[PBE] dhcp Pd (P6_3/mmc) (remark: doubtful): D(E) averaged from about 0.4 eV below to about 0.4 eV above EF = 1.714 states/eV per atom
[SCAN] monoclinic PdCo2Pt (C2/m): D(E) averaged from about 0.4 eV below to about 0.4 eV above EF = 0.938 states/eV per atom, spin polarization P close to the Fermi level = -67.78 %, largest atomic spin magnetic moment = 2.053 μB
[PBE] cubic V (Im-3m): D(E) averaged from about 0.4 eV below to about 0.4 eV above EF = 1.637 states/eV per atom, ħω_p (directional average) = 8.070 eV, direction-averaged ρλ = 3.499 10⁻¹⁶ Ω m² [experiment: plasma energy 4.9 eV (295 K, Drude fit)]
[r2SCAN] hexagonal LaGe2 (P6/mmm): D(E) averaged from about 0.4 eV below to about 0.4 eV above EF = 0.583 states/eV per atom
[LDA] trigonal Cu2AlInO4 (P3m1), SL with (m, n) = (2, 2) (remark: doubtful): D(E) averaged from about 0.4 eV below to about 0.4 eV above EF = 0.478 states/eV per atom
[r2SCAN] rhombohedral LaYCF (R3m), SL with (m, n) = (1, 1): D(E) averaged from about 0.4 eV below to about 0.4 eV above EF = 0.318 states/eV per atom
[LAK] monoclinic Hf2TiSnC2O2 (Pm), SL with (m, n) = (1, 1): D(E) averaged from about 0.4 eV below to about 0.4 eV above EF = 0.152 states/eV per atom
[LDA] tetragonal WSiC2 (I-42d): D(E) averaged from about 0.4 eV below to about 0.4 eV above EF = 0.574 states/eV per atom
[PBE] half-Heusler MnCoSb (F-43m): D(E) averaged from about 0.4 eV below to about 0.4 eV above EF = 0.637 states/eV per atom, spin polarization P close to the Fermi level = 67.80 %, largest atomic spin magnetic moment = 3.184 μB
[LDA+U] rutile VO2 (P4_2/mnm): D(E) averaged from about 0.4 eV below to about 0.4 eV above EF = 0.547 states/eV per atom, spin polarization P close to the Fermi level = 100 %, largest atomic spin magnetic moment = 1.147 μB
[PBEsol] tetragonal FeCoNi (I4mm): D(E) averaged from about 0.4 eV below to about 0.4 eV above EF = 1.119 states/eV per atom, spin polarization P close to the Fermi level = -50.73 %, largest atomic spin magnetic moment = 2.471 μB
[LAK] orthorhombic Fe2PdPtNi4 (Pmm2), SL with (m, n) = (1, 1): D(E) averaged from about 0.4 eV below to about 0.4 eV above EF = 0.552 states/eV per atom, spin polarization P close to the Fermi level = -58.87 %, largest atomic spin magnetic moment = 3.384 μB